Calculated properties

| compound | symmetry | case | lab value | functional | calculated E_g [eV] |
|---|---|---|---|---|---|
| Cr3Co | Pm-3n | - | - | GGA-PBEsol | 0.00 |
| Pd4In3Sn3 | P2/c | - | - | HISS | 0.00 |
| SrLaRu2Pb2 intermetallic | P4mm | - | - | GGA-PBEsol | 0.00 |
| 36H-SiC | - | -1.5% biaxial strain in the (0001) plane | unstrained SiC (α, P63mc): band gap 2.9 eV (indirect, approximate) | DD-PBE0 | 2.65 |
| Ba2CdBi2 | Cmc21 | on the lattice of Ba2MgBi2 | - | r²SCAN | 0.30 |
| Ruddlesden-Popper SnSr2O4 | I4/mmm | at 1.5 GPa | SnSr2O4 (Cmce) at ambient pressure: optical gap 4.6 eV (roughly, at an unstated temperature, by optical absorption) | r²SCAN | 3.64 |
| C6H16O14 | P-1 | - | - | GLLB-SC | 8.37 |
| strontium chromium fluoride SrCrF4 | I4/mcm | spins ferromagnetic | - | HSE | 4.36 |
| Pt5Sn2 intermetallic | P4/mmm | -1% uniaxial strain along [110] | - | SG4 | 0.00 |
| kyanite (Al2SiO5) | P-1 | - | band gap 9.4 eV (kyanite, 300 K, normal-incidence specular reflectance) | r²SCAN | 6.64 |
| titanium zirconium ruthenium nitride Ti2ZrRuN4 | P-6m2 | at 9 GPa | - | WC | 0.00 |
| Ta5Fe intermetallic | Cmmm | spins alternating (110) planes | - | r²SCAN | 0.00 |